DFT results

| Crystal | Space group | Case | experiment | Functional | Remark | Electron affinity [eV] |
|---|---|---|---|---|---|---|
| PtS2 | P-3m1 | sheet, 1 layer | - | PBE | - | 4.32 |
| α-germanium monoselenide | Pnma | ultrathin sheet, number of layers: 4 | GeSe (Pnma): electron affinity = 4.27 eV (ionisation energy less the band gap) | LDA | - | 3.99 |
| In2GaAlAs3P | Cm | (010) surface, 6.2 Å film | - | PBE0@PBE | - | 4.22 |
| PdFeSi2(001) surface | P21 | 4.7 Å slab | - | LDA | doubtful | 4.81 |
| bismuth(III) telluride (Bi2Te3) | R-3m | ultrathin sheet, number of layers: 2 | Bi2Te3 (R-3m): electron affinity = 5.2 eV | PBE+D3(BJ) | - | 4.39 |
| KRbH2(11-20) surface | R-3m | 4.1 Å slab | - | PBE | - | 0.99 |
| Al2PAs | P3m1 | (11-20) surface, 7.9 Å film | - | HSE06 | - | 3.68 |
| In3PAsSb(100) surface | Imm2 | 6.5 Å slab | - | LDA | - | 4.76 |
| Sc2Se2Te | R-3m | ultrathin sheet, number of layers: 3 | - | rVV10 | - | 4.75 |
| Ca2SrPBi(110) surface | P4/mmm | 6.1 Å slab | - | PBE | - | 3.27 |
| magnesium metatitanate (MgTiO3) | - | slab model of the (0001) surface, ≈9 Å thick, Mg → Ge substitution at the outermost Mg sites | - | HSE03 | - | 3.37 |
| tin(IV) sulfide (SnS2) | - | ultrathin sheet | - | HSE06 | - | 5.04 |
| Ga3AlP3As | R3m | (11-20) surface, 7.8 Å film | - | PBEsol | - | 4.27 |
| wurtzite carborundum(10-10) surface | - | 10.7 Å thick hydrogen-passivated film | - | PBEsol | - | 2.37 |
| zinc metaphosphate (ZnP2O6) | C2/c | (001) face, 9.5 Å slab | - | PBE | - | 4.83 |
| TiHfSiGeTe8 | - | ultrathin sheet | - | PBEsol0 | doubtful | 3.68 |
| antimony(III) bromide (SbBr3) | C2/m | ultrathin sheet, 1 layer thick | - | HSE06 | - | 4.07 |
| SiO2 | - | (001) film, about 9 Å thick | - | PBE | - | 4.34 |
| wurtzite aluminium arsenide(10-10) surface | P63mc | 13.8 Å slab | AlAs (F-43m): electron affinity = 3.5 eV (300 K) | LAK | - | 3.60 |
| yttrium orthotantalate (YTaO4) | P21 | (100) face, 15.3 Å slab | - | r2SCAN | - | 3.62 |
| MgPbSeTe | R3m | (11-20) surface, 6.4 Å film | - | HSE06@PBE | - | 3.70 |
| germanium-I(110) surface | - | 6.1 Å thick hydrogen-passivated film | - | AM05 | - | 3.27 |
| Mg2SrN2(11-20) surface | P-3m1 | 3.6 Å slab | - | LDA | - | 2.91 |
| Sn2HfS6 | R-3 | ultrathin sheet, 1 layer thick | - | HSE06@PBE | - | 5.46 |
| wurtzite zinc(II) sulfide(11-20) surface | - | 3.8 Å slab | ZnS (cubic, F-43m): electron affinity = 3.9 eV (298 K) | HSE06@PBE | - | 2.85 |
| Bi2Sb2Se3Te3 | - | ultrathin sheet | - | HSEsol | doubtful | 4.79 |
| HfSSe | - | ultrathin sheet | - | PBE | - | 4.98 |
| In2AlAs3 | I-4m2 | (100) surface, 4.3 Å film | - | HSE06@PBE | - | 3.36 |
| Sn2GeSeTe2 | P3m1 | (11-20) surface, 8.5 Å film | - | HSE06@PBE | - | 3.84 |
| NaCsF2(11-20) surface | R-3m | 9.5 Å slab | - | r2SCAN | - | 0.45 |
| gamma-YDS(010) surface | P21/c | 16.2 Å slab | - | PBE | - | 2.17 |
| zirconium titanate (ZrTiO4) | Pmn21 | (100) face, 5.8 Å slab | - | r2SCAN | - | 3.22 |